DFT results

InGaS2 in P-6m2, hexagonal
functional: LDA
volume: 22.9 Å³/atom

Ba2CeZrO6 in P4/mmm, +1.2% uniaxial strain along [110]
functional: SevenNet-0 (machine-learned potential)
volume: 16.7 Å³/atom

Li3Al2Bi2 in C2/m, monoclinic
functional: vdW-DF
volume: 25.6 Å³/atom

t-Te, -2% equibiaxial strain in (0001)
functional: PBEsol+D3(BJ)
volume: 30.5 Å³/atom
experiment: unstrained Te (P3121): volume = 33.94 Å³/atom (diffraction)

B1-MoN in Fm-3m
functional: PET-OMat-S (machine-learned potential)
volume: 10.2 Å³/atom
experiment: MoN (P63mc): volume = 10.01 Å³/atom (diffraction)

Sc2InGaSe6 in R3, rhombohedral
functional: PBEsol
volume: 23.6 Å³/atom

cubic BN
functional: CHGNet 0.3.0 (machine-learned potential)
volume: 5.9 Å³/atom
experiment: volume = 5.91 Å³/atom (diffraction)

Cs4HfPbCl12 in R-3m, rhombohedral
functional: PBEsol
volume: 31.1 Å³/atom

SnGeSeTe in R3m, rhombohedral
functional: rVV10
volume: 29.3 Å³/atom

Hf2TiS6 in P-3m1, trigonal
functional: r2SCAN+D3(BJ)
volume: 21.2 Å³/atom

InGa2Al2Sb5 in Imm2
functional: MACE-MPA-0 (machine-learned potential)
volume: 31.0 Å³/atom

TaWS2Se2 in P3m1, trigonal, +0.5% equibiaxial strain in (0001)
functional: r2SCAN+D3(BJ)
volume: 20.2 Å³/atom

SnCdSe2 in P4/mmm, tetragonal
functional: PET-OMAD-S (machine-learned potential)
volume: 24.1 Å³/atom

Rb2PbCl6 in Fm-3m, cubic
functional: BLYP
volume: 34.7 Å³/atom
experiment: volume = 29.43 Å³/atom (diffraction)

InGaN2 in P3m1, trigonal
functional: GFN1-xTB (tight binding)
volume: 15.0 Å³/atom

YAl2N3 in C2/c, monoclinic
functional: r2SCAN
volume: 10.9 Å³/atom